Calculated properties

We ran r2SCAN on MgLuNO in P4/mmm (under biaxial strain of +2% in the (110) plane) and found that its cell parameter a is 3.278 Å, its c lattice constant is 4.553 Å, its density is 7.784 g/cc, its mean distance to the closest neighbouring atom is 2.277 Å, its shortest Mg–X distance (X in the first shell) is 2.277 Å and its d<sub>max</sub> from Mg to its first coordination shell is 2.352 Å.

When TiPdSi2 in Pmn21 is calculated with r2SCAN, the cell parameter a is 3.876 Å, the b-axis length is 5.858 Å, the c lattice constant is 5.052 Å, the density is 6.093 g/cc and the mean distance to the closest neighbouring atom is 2.527 Å.

When Ruddlesden–Popper Sr3Ti2O7 in I4/mmm is calculated with r2SCAN, the cell parameter a is 3.902 Å, the c lattice constant is 20.34 Å, the density is 5.045 g/cc, the mean distance to the closest neighbouring atom is 2.111 Å, the shortest O–X distance (X in the first shell) is 1.951 Å and the d<sub>max</sub> from O to its first coordination shell is 1.985 Å. Measurements on it find a = 3.9, c = 20.38 Å (Sr3Ti2O7 type).

When HgMg<sub>3</sub>Te<sub>4</sub> in P-43m is calculated with HSE06, the cell parameter a is 6.488 Å, the density is 4.767 g/cc, the mean distance to the closest neighbouring atom is 2.803 Å, the shortest Mg–X distance (X in the first shell) is 2.797 Å and the d<sub>max</sub> from Mg to its first coordination shell is 2.797 Å.

When Zn<sub>3</sub>SSe<sub>2</sub> in I-4m2 (under biaxial strain of +2.4% in the (001) plane) is calculated with r2SCAN, the cell parameter a is 4.035 Å, the c lattice constant is 16.23 Å, the density is 4.855 g/cc, the mean distance to the closest neighbouring atom is 2.416 Å, the shortest S–X distance (X in the first shell) is 2.375 Å and the d<sub>max</sub> from S to its first coordination shell is 2.375 Å.

When CuCaO<sub>2</sub> in P4/mmm (under biaxial strain of +0.8% in the (110) plane) is calculated with r2SCAN, the cell parameter a is 3.843 Å, the c lattice constant is 3.189 Å, the density is 4.782 g/cc, the mean distance to the closest neighbouring atom is 2.065 Å, the shortest Cu–X distance (X in the first shell) is 1.921 Å and the d<sub>max</sub> from Cu to its first coordination shell is 1.921 Å. When unstrained CuCaO2 (tetragonal, P4/mmm) is measured, a = 3.85, c = 3.16 Å.

We ran r2SCAN on MgRb<sub>2</sub>CsBr<sub>5</sub> in Immm (under biaxial strain of +0.75% in the (100) plane) and found that its cell parameter a is 5.260 Å, its b-axis length is 8.001 Å, its c lattice constant is 16.14 Å, its density is 3.557 g/cc, its mean distance to the closest neighbouring atom is 2.979 Å and its shortest Cs–X distance (X in the first shell) is 3.887 Å.

We ran HSE06 on B<sub>2</sub>NP in P-4m2 (at p = 8 GPa) and found that its cell parameter a is 2.853 Å, its c lattice constant is 4.088 Å, its density is 3.324 g/cc, its mean distance to the closest neighbouring atom is 1.708 Å, its shortest P–X distance (X in the first shell) is 1.867 Å and its d<sub>max</sub> from P to its first coordination shell is 1.867 Å.

When carbon dioxide (CO<sub>2</sub>) in Pnma (at p = 2 GPa) is calculated with r2SCAN+D3(BJ), the cell parameter a is 8.668 Å, the b-axis length is 4.870 Å, the c lattice constant is 3.474 Å, the density is 1.993 g/cc, the mean distance to the closest neighbouring atom is 1.159 Å and the shortest O–X distance (X in the first shell) is 1.159 Å. In the lab, CO2 (solid, Pa-3) at ambient pressure shows a density of 1.53 g/cm³ (solid).

When TiBaAs<sub>2</sub> in P6<sub>3</sub>/mmc (under biaxial strain of +1.2% in the (0001) plane) is calculated with r2SCAN, the cell parameter a is 4.012 Å, the c lattice constant is 14.37 Å, the density is 5.557 g/cc, the mean distance to the closest neighbouring atom is 2.814 Å, the shortest As–X distance (X in the first shell) is 2.674 Å and the d<sub>max</sub> from As to its first coordination shell is 2.674 Å.

We ran r2SCAN+rVV10 on TaMoSe2Te2 in P3m1 and found that its cell parameter a is 3.495 Å, its c lattice constant is 13.60 Å, its density is 7.963 g/cc, its mean distance to the closest neighbouring atom is 2.630 Å, its shortest Mo–X distance (X in the first shell) is 2.561 Å and its d<sub>max</sub> from Mo to its first coordination shell is 2.722 Å.

When B2 ScAg in Pm-3m is calculated with PBEsol, the cell parameter a is 3.383 Å, the density is 6.552 g/cc, the mean distance to the closest neighbouring atom is 2.930 Å and the average bond length from Sc to its 8 closest atoms is 2.930 Å. As measured, ScAg (Pm-3m) has a = 3.412 Å (experimental lattice constant quoted from earlier work).

When InFeSc in I4mm is calculated with PBEsol, the cell parameter a is 3.282 Å, the c lattice constant is 9.559 Å, the density is 6.954 g/cc, the mean distance to the closest neighbouring atom is 2.715 Å and the average bond length from Fe to its 14 closest atoms is 2.974 Å.

We ran r2SCAN on GaCoFeTi in F-43m and found that its cell parameter a is 5.758 Å, its density is 8.086 g/cc and its mean distance to the closest neighbouring atom is 2.493 Å.

When rock-salt MgSe in Fm-3m (at 1.5 GPa) is calculated with r2SCAN, the cell parameter a is 5.425 Å, the density is 4.297 g/cc, the mean distance to the closest neighbouring atom is 2.712 Å, the shortest Se–X distance (X in the first shell) is 2.712 Å, the d<sub>max</sub> from Se to its first coordination shell is 2.712 Å and the volume change is -2.122 %. In experiments on MgSe (rock salt, Fm-3m) at ambient pressure, a = 5.46 Å (300 K, X-ray diffraction) and the density is 4.21 g/cm³.

When Zn<sub>2</sub>Hg<sub>2</sub>Se<sub>3</sub>Te in Cm (under biaxial strain of -2.4% in the (001) plane) is calculated with r2SCAN, the cell parameter a is 13.83 Å, the b-axis length is 4.162 Å, the c lattice constant is 7.541 Å, the density is 6.933 g/cc, the mean distance to the closest neighbouring atom is 2.510 Å and the shortest Se–X distance (X in the first shell) is 2.417 Å.

When BiInO<sub>4</sub> in P2/c (under biaxial strain of +3% in the (001) plane) is calculated with r2SCAN, the cell parameter a is 5.095 Å, the b-axis length is 6.052 Å, the c lattice constant is 5.253 Å, the density is 7.954 g/cc, the mean distance to the closest neighbouring atom is 2.095 Å and the shortest Bi–X distance (X in the first shell) is 2.068 Å.

We ran r2SCAN on Zn<sub>2</sub>CdBeS<sub>4</sub> in R3m (under biaxial strain of -1.5% in the (0001) plane) and found that its cell parameter a is 3.731 Å, its c lattice constant is 38.20 Å, its density is 4.115 g/cc, its mean distance to the closest neighbouring atom is 2.264 Å, its shortest S–X distance (X in the first shell) is 2.081 Å and its d<sub>max</sub> from S to its first coordination shell is 2.501 Å.

When Al<sub>2</sub>GaB<sub>2</sub>N<sub>5</sub> in R3m (under biaxial strain of -0.75% in the (0001) plane) is calculated with PBEsol, the cell parameter a is 2.895 Å, the c lattice constant is 35.97 Å, the density is 4.108 g/cc, the mean distance to the closest neighbouring atom is 1.687 Å, the shortest N–X distance (X in the first shell) is 1.503 Å and the d<sub>max</sub> from N to its first coordination shell is 1.930 Å.

We ran r2SCAN on VRu2Zn in P4/mmm (-1.5% uniaxial strain along [110]) and found that its cell parameter a is 2.968 Å, its c lattice constant is 6.010 Å, its density is 9.989 g/cc, its mean distance to the closest neighbouring atom is 2.552 Å, its shortest Zn–X distance (X in the first shell) is 2.599 Å and its d<sub>max</sub> from Zn to its first coordination shell is 2.627 Å.

We ran r2SCAN on Mg3Zn3Se4Te2 in P3m1 and found that its cell parameter a is 4.220 Å, its c lattice constant is 20.67 Å, its density is 4.376 g/cc and its mean distance to the closest neighbouring atom is 2.524 Å.

When CrB-type NbB in Cmcm (+3% biaxial strain in the (010) plane) is calculated with r2SCAN, the cell parameter a is 3.397 Å, the b-axis length is 8.637 Å, the c lattice constant is 3.262 Å, the density is 7.198 g/cc, the mean distance to the closest neighbouring atom is 2.193 Å and the shortest Nb–X distance (X in the first shell) is 2.453 Å. As measured, NbB (Cmcm) has a = 3.298, b = 8.724, c = 3.166 Å (diffraction, on the paper's own axes). As measured, unstrained NbB (δ, CrB type, Cmcm) has a density of 7570 kg/m³.

When AuAgIr<sub>2</sub>Y<sub>4</sub>C<sub>2</sub> in I4/mmm is calculated with r2SCAN, the cell parameter a is 7.091 Å, the c lattice constant is 7.679 Å, the density is 9.193 g/cc and the mean distance to the closest neighbouring atom is 2.402 Å.

When Mo<sub>3</sub>Nb<sub>2</sub>Ti in Cmmm is calculated with r2SCAN, the cell parameter a is 4.523 Å, the b-axis length is 13.55 Å, the c lattice constant is 3.203 Å, the density is 8.825 g/cc and the mean distance to the closest neighbouring atom is 2.758 Å.

When Cd<sub>3</sub>PBrI<sub>2</sub> in Pm (-0.75% strain applied along the [010] axis) is calculated with r2SCAN, the cell parameter a is 7.235 Å, the b-axis length is 4.403 Å, the c lattice constant is 7.790 Å, the density is 4.699 g/cc, the mean distance to the closest neighbouring atom is 2.636 Å and the shortest Br–X distance (X in the first shell) is 2.796 Å.

We ran r2SCAN on CuSrH<sub>3</sub> in Cmc2<sub>1</sub> and found that its cell parameter a is 4.942 Å, its b-axis length is 11.01 Å, its c lattice constant is 4.536 Å, its density is 4.149 g/cc, its mean distance to the closest neighbouring atom is 1.796 Å and its shortest H–X distance (X in the first shell) is 1.612 Å.

We ran r2SCAN on Cu<sub>3</sub>PtLa<sub>2</sub> in Pmm2 and found that its cell parameter a is 3.906 Å, its b-axis length is 4.251 Å, its c lattice constant is 7.645 Å, its density is 8.680 g/cc, its mean distance to the closest neighbouring atom is 2.682 Å and its average bond length from Cu to its 3 closest atoms is 2.483 Å.

We ran r2SCAN on GaNi<sub>4</sub>Nb in C2/m (under biaxial strain of -1% in the (010) plane) and found that its cell parameter a is 8.188 Å, its b-axis length is 3.499 Å, its c lattice constant is 5.356 Å, its density is 9.092 g/cc, its mean distance to the closest neighbouring atom is 2.536 Å and its shortest Ni–X distance (X in the first shell) is 2.530 Å.

When Hg4ZnS4Te in Imm2 is calculated with r2SCAN, the cell parameter a is 4.194 Å, the b-axis length is 4.198 Å, the c lattice constant is 29.86 Å, the density is 7.097 g/cc and the mean distance to the closest neighbouring atom is 2.540 Å.

We ran PBEsol on Sn<sub>2</sub>GeS<sub>3</sub> in Cm and found that its cell parameter a is 6.938 Å, its b-axis length is 3.955 Å, its c lattice constant is 9.733 Å, its density is 5.052 g/cc, its mean distance to the closest neighbouring atom is 2.674 Å and its average bond length from S to its 6 closest atoms is 2.818 Å.

When LaCaBa<sub>10</sub> in I4/mmm is calculated with r2SCAN, the cell parameter a is 6.891 Å, the c lattice constant is 30.23 Å, the density is 3.591 g/cc, the mean distance to the closest neighbouring atom is 4.225 Å, the shortest La–X distance (X in the first shell) is 4.106 Å and the d<sub>max</sub> from La to its first coordination shell is 4.106 Å.

We ran HSE06+D3 on PtS<sub>2</sub>O<sub>8</sub> in C2/m and found that its cell parameter a is 9.437 Å, its b-axis length is 7.059 Å, its c lattice constant is 4.527 Å, its density is 4.334 g/cc, its mean distance to the closest neighbouring atom is 1.512 Å and its β (conventional cell) is 100.3 °.